DFT results

| Formula | Symmetry | System | Method | Remark | Result | lab value |
|---|---|---|---|---|---|---|
| ZrCo5 | F-43m | - | HSEsol | doubtful | V/N 12.7 Å³ per atom | - |
| ordered In0.4Ga0.2Al0.4N | I-4m2 | - | DFT (r2SCAN) | - | bulk elastic modulus 177 GPa | - |
| Ta3Mn2Ag | P4/mmm | - | DFT (r2SCAN) | - | second-order elastic constant C33 263.3 GPa; second-order elastic constant C44 93.55 GPa; Poisson's ratio (Voigt–Reuss–Hill average) 0.321; longitudinal wave velocity of the polycrystalline aggregate 4.790 km s⁻¹; vt (polycrystal) 2.458 km s⁻¹; ΘD (elastic) 329.9 K | - |
| Pd5Ag2Sb | I4/mmm | - | PET-OMat-S (machine-learned potential) | - | second-order elastic constant C44 62.55 GPa; Poisson's ratio (Voigt–Reuss–Hill average) 0.367; longitudinal wave velocity of the polycrystalline aggregate 4.070 km s⁻¹; vt (polycrystal) 1.865 km s⁻¹; ΘD (elastic) 245.6 K | - |
| V3Fe2 | P4/mmm | - | PET-OMat-S (machine-learned potential) | - | lowest Γ-point phonon frequency excluding acoustic modes (imaginary reported as negative) 70.89 cm^-1 | - |
| BiSb3S3Te3 | Imm2 | - | revTPSS | doubtful: it includes the strain energy of another functional's geometry | E_form 0.01 eV/atom | - |
| Ca6SO2Br6 | P-31m | using the Ca6SO2Cl6 cell parameters | r²SCAN+D3(BJ)-ATM | - | computed VBM–CBM gap 3.53 eV | - |
| Fe2Co5Ni5 | C2/m | -1% biaxial strain parallel to (010) | hybrid DFT (HSE06) | - | computed VBM–CBM gap 0.00 eV | - |
| CaFeO2 | P4/mmm | - | rMS-RPBEl | - | DOS near EF (about ±0.2 eV) 0.318 states/eV per atom; average Fermi velocity 3.601 10⁵ m/s; spin polarisation of the electronic states near the Fermi level -64.89 %; largest atomic spin magnetic moment 3.242 Bohr magnetons | - |
| AuAlS2 | I-42d | - | hybrid DFT (HSE06) | - | E_form -0.70 eV/atom | - |
| Cu2HgHfS3Se | Cm | - | DFT (LDA) | - | computed Eg^dir 0.652 eV | - |
| Pt3ZnPbSb | P2_1/m | - | hybrid DFT (HSE06) | doubtful: it includes the strain energy of another functional's geometry | E − E(Amm2 ordering) -11.62 meV/atom | - |
| W2Ta3C5 | R-3m | using the W2Zr3C5 cell parameters | AM05 | - | DOS near EF (about ±0.2 eV) 0.433 states/eV per atom | - |
| In5Ga2P5As2 | Imm2 | - | SevenNet-0+D3(BJ) (machine-learned potential) | without LO-TO splitting | highest phonon wavenumber at q = 0 (without LO–TO splitting) 332 cm^-1 | - |
| TiZr2C2 | Immm | - | DFT (LDA) | - | DOS near EF (about ±0.2 eV) 0.529 states/eV per atom | - |
| Sc4BiSe3 | Cmmm | - | DFT (r2SCAN) | - | V/N 22.0 Å³ per atom | - |
| OsGaO4 | P21/c | - | LAK | - | computed VBM–CBM gap 0.00 eV | - |
| ordered W0.5Mo0.5S0.5SeTe0.5 | P3m1 | +2% (0001) biaxial strain, out-of-plane dimension fixed | r²SCAN+D3(BJ) | - | strain-induced change in total energy 11.03 meV/atom; direction-averaged in-plane stress σip (positive for tension) 4.173 GPa | - |
| C7H5Br2NO2 | P-1 | at 3 GPa | HSE06+D3(BJ) | - | V/N 10.4 Å³ per atom | C7H5Br2NO2 (P-1) at ambient pressure: volume 12.35 Å³/atom (293 K, diffraction) |
| KYIn2Cl6 | R3 | R3 site ordering, fraction of unlike pairs = 40% | WC | doubtful: it includes the strain energy of another functional's geometry | energy relative to the R3 ordering with 100% unlike pairs 2.010 meV/atom | - |
| In2Hf3N4 | P-3m1 | - | HSEsol | - | DOS near EF (about ±0.2 eV) 0.156 states/eV per atom | - |
| MnPt7Si2 | I4/mmm | - | MACE-MPA-0 (machine-learned potential) | - | V/N 15.5 Å³ per atom | - |
| CrPt4PdP | P4/mmm | - | PET-OMat-S (machine-learned potential) | - | bulk elastic modulus 185 GPa | - |
| ordered TaSi0.5Ge0.5 | Pmc2_1 | - | DFT-PBEsol | - | E_form -0.27 eV/atom | - |